Computed values

## rhombohedral Ge$_{2}$Si$_{5}$ in R3m, arsenic dopant on a silicon site (AsSi) (site 3 of 10), 1-in-30 replacement
GGA-PBEsol results
ΔE$_{sub}$: 0.57 eV

## GaSb
PET-MAD-S 1.6 (machine-learned potential) results
formation energy from the elements: -0.24 eV per atom
lab value: formation enthalpy = -41.9 kJ/mol